According to B3LYP, GdAg2 (#139) (remark: in its own antiferromagnetic order) has a total magnetic moment per atom of 0.00 μ_B/atom.

At the DFT-r2SCAN level, Cr2(SO4)3 (R-3) (remark: in its own antiferromagnetic order) shows a total magnetic moment per atom of 0.00 μ_B/atom.

At the DFT-PBE level, Y-211 (BaY2CuO5) (remark: in its own antiferromagnetic order) shows a total magnetic moment per atom of 0.00 μ_B/atom.

According to B3LYP, trippkeite (CuAs2O4) has a total magnetic moment per atom of 0.14 μ_B/atom. Measurements on CuAs2O4 (P42/mbc) find a net moment of 0.15 μB/atom (at 1.85 K, by SQUID magnetometry, on randomly oriented crystals).

At the DFT-HSE06 level, fluorite-type LaH2 shows a total magnetic moment per atom of 0.00 μ_B/atom.

According to optB88-vdW, MnGeAs2 (I-42d) (remark: in its own antiferromagnetic order) has a total magnetic moment per atom of 0.00 μ_B/atom.

At the HSEsol level, CeNiC2 (Amm2) shows a total magnetic moment per atom of 0.30 μ_B/atom.

At the HSE06+D3 level, K3Cr2P3S12 (#14) (remark: it relaxed far from the starting structure; in its own antiferromagnetic order) shows a total magnetic moment per atom of 0.00 μ_B/atom.

At the PBE+D3 level, Ba2GdNbO6 (#87) shows a total magnetic moment per atom of 0.70 μ_B/atom.

At the HSEsol level, VOCl (#59) (remark: in its own antiferromagnetic order) shows a total magnetic moment per atom of 0.00 μ_B/atom.

According to B3LYP, ZrAu2 (#139) has a total magnetic moment per atom of 0.01 μ_B/atom.

At the RPBE level, LaTi2Al20 (#227) shows a total magnetic moment per atom of 0.00 μ_B/atom.